Simulation summary

compound	symmetry	case	functional	result	expt.
chalcopyrite ZnSnP$_2$	I$\bar{4}$2d	(110) face, d$_{slab}$ = 8.0 Å	HSE06@PBE	theoretical bandgap 1.32 eV	bulk ZnSnP2 (I-42d): band gap 1.45 eV (298 K)
ordered Mo$_{0.25}$W$_{0.75}$S$_2$	Imm2	neutral tungsten monovacancy ($\mathrm{V_{W}}$) (site 2 of 2), periodic cell with 24 atoms	optB88-vdW	theoretical gap between the highest occupied and lowest unoccupied levels 0.110 eV	-
NiCu$_2$	Fm$\bar{3}$m	-	PBE	theoretical bandgap 0.00 eV	-
PbSe	Cmcm	isolated sheet, 2 layers thick	LDA	IP 4.72 eV	-
hexagonal FeSe	P6$_3$/mmc	(10$\bar{1}$0) face, d$_{slab}$ = 13.3 Å	CHGNet 0.3.0 (machine-learned potential)	surface energy per unit area 0.35 J m⁻²	-
ordered AlP$_{0.75}$Sb$_{0.25}$	P1	lead replacing aluminum ($\mathrm{Pb_{Al}}$) (site 1 of 4), site fraction 1/16	r2SCAN	length of lattice vector a 4.039 Å; length of lattice vector b 6.968 Å; lattice parameter c 6.932 Å; mean distance between the dopant and its 4 nearest neighbours 2.737 Å; volume change per atom 2.412 %	-
Ni$_3$Fe	I4/mmm	-	PBE	average volume per atom 11.1 Å^3/atom	Ni3Fe (Pm-3m): volume 11.14 Å³/atom (diffraction)
TaPO$_5$	P4/nmm	(100) face, d$_{slab}$ = 16.2 Å	PET-MAD-S 1.6 (machine-learned potential)	surface energy per unit area 1.46 J m⁻²	-